First-principles data

rock-salt RbCl (space group Fm-3m)
functional: GGA-PBEsol
volume: 35 Å³/atom
lab value: volume 35.60 Å³/atom (diffraction)

W3MoSe7Te (space group Cm)
functional: rVV10
lattice constant a: 27.36 Å
lattice constant b: 3.384 Å
lattice constant c: 5.852 Å